TiCo [P4/mmm] by r²SCAN (remark: doubtful: it includes the strain energy of another functional's geometry) → alloy formation energy referenced to the Fm-3m phases of titanium and cobalt -452.5 meV per atom
RhCuAl2 [No. 123] by PBEsol → volume 13.2 Å³/atom
Ga2AlSb2As [No. 8] by PBEsol (remark: doubtful: the gap is so narrow that the bands may be crossed or inverted) → theoretical E_g 0.10 eV
Ruddlesden–Popper caesium tetrachlorocadmate(100) surface [No. 139], 5.4 Å thick by PBE → surface energy γ 0.11 J/m2
Ni3Bi4(001) surface [No. 12], 11.1 Å thick by PBE → mean nearest-neighbour (NN) spacing 2.604 Å, vertical distance between the film's topmost and bottommost nuclei 9.328 Å, shortest interatomic distance 2.457 Å
GaAl4Sb5 [No. 160] by PET-MAD-S 1.6+D3(BJ) (machine-learned potential) (remark: without LO-TO splitting) → top zone-centre optical mode 328 cm^-1
Li [Im-3m], neutral Li interstitial, 54-atom cell by TPSS → N(E) within ~0.4 eV of E_F 0.473 states/eV per atom
Hf4TiSe10 [No. 12] by LDA → N(E) within ~0.4 eV of E_F 0.184 states/eV per atom
Al2AsSb [R3m], (11-20) surface, 10.6 Å film by HSE06 → theoretical E_g 1.15 eV
Zn2SeTe [R3m], neutral Zn-on-Se antisite, 28-atom cell by PBEsol (remark: doubtful: the moment doesn't fit the electron count, so bands are partly filled on this k-mesh) → total spin moment per cell 1.546 Bohr magnetons, maximum atom-resolved spin moment 0.171 Bohr magnetons
CuAl3 [Pm-3m], (111) surface, 4.5 Å film by PET-OMat-S (machine-learned potential) → surface energy γ 0.74 J/m2
khatyrkite (Al2Cu), (100) surface plane, 6.1 Å thick by PBEsol+D3(BJ) → workfunction 4.52 eV
delafossite copper(I) aluminate [No. 166], Hg-for-Cu substitution, 1 out of 7 by r²SCAN → lattice parameter along the a axis 2.852 Å, c 17.40 Å, mean dopant–neighbour distance over the 2 closest atoms 2.206 Å, relative variation of the volume per atom 3.127 %
LiGaO2 [Pna21] by LDA → volume 10.5 Å³/atom [observed: volume 10.75 Å³/atom (diffraction)]
Hf3Ge2(100) surface [No. 127], 14.2 Å thick by PET-OMat-S (machine-learned potential) → surface energy γ 2.08 J/m2
Ga3Al2As5 [No. 160], neutral antisite Ga on the As sublattice (site 1 of 5), supercell size: 40 atoms by LDA → total spin moment per cell 0.009 Bohr magnetons, maximum atom-resolved spin moment 0.001 Bohr magnetons
t-zirconium oxide(100) surface, 7.2 Å thick by revPBE → E_vac − E_VBM 5.87 eV
NbMoAs4 [No. 12] by PBE → E_form -0.18 eV per atom
3R-Nb2CS2, Cl-for-S substitution, 1 out of 14 by LDA (remark: doubtful: it includes the strain energy of another functional's geometry) → substitution energy E_sub -0.56 eV
Ge2STe [Cm], (010) surface, 6.1 Å film by revPBE → electron affinity 3.91 eV
TaVO5(001) surface [No. 11], 12.4 Å thick by r²SCAN → electron affinity 5.36 eV
TiCo6Si2Ge4 [No. 187] by PBE → E_form -0.29 eV per atom
LiC [No. 71], Al-for-C substitution, 1 out of 16 by PBEsol → total spin moment per cell 0.988 Bohr magnetons, maximum atom-resolved spin moment 0.061 Bohr magnetons
TiV4Si3(101) surface [No. 140], 6.3 Å thick by PBE → surface energy γ 2.09 J/m2
CoNiAl2(110) surface [No. 123], 5.9 Å thick by r²SCAN → N(E) within ~0.2 eV of E_F 0.585 states/eV per atom
HfZrTiN3(010) surface [No. 44], 6.7 Å thick by PBE → surface energy γ 1.35 J/m2
ZnAl3C3 [R3m], (11-20) surface, 5.1 Å film by r²SCAN (remark: doubtful: it includes the strain energy of another functional's geometry) → surface energy γ 1.88 J/m2
MgZn4Te5 [No. 160] by RPBE → hole effective mass (harmonic mean over directions) 0.250 m_0
Al3Co [Pm-3m], (111) surface, 8.6 Å film by PBE → theoretical E_g 0.00 eV
InGaSSe [No. 156], sheet, layer count 1 by PBE+D3 → energy of cleavage 0.35 J/m2
ScGaAlN3 [Imm2], (010) surface, 8.8 Å film by PBE → E_vac − E_VBM 4.49 eV
ScNi2 [No. 227], Ti-for-Sc substitution, 1 out of 8 by r²SCAN → N(E) within ~0.4 eV of E_F 0.836 states/eV per atom